Simulation summary

KLuS$_2$ (potassium lutetium sulfide) in R$\bar{3}$m, No. 166 / PET-OMAD-S (machine-learned potential) / volume 24.1 Å³ per atom [measured: volume = 24.61 Å³/atom (301 K, diffraction)]
CaMg$_2$As$_2$ in P$\bar{3}$m1, No. 164, at 1 GPa / AM05 / calculated band-gap energy 1.13 eV
CsN$_2$ in I4/mmm, No. 139, in the unit cell of CsO$_2$ / DFT (r2SCAN) / ab-plane ρ × λ 21.84 10⁻¹⁶ Ω m² / product of resistivity and electron mean free path along the c direction 12.20 10⁻¹⁶ Ω m²
MgSnN2 in R-3m / DFT (PBEsol) / volume 11.2 Å³ per atom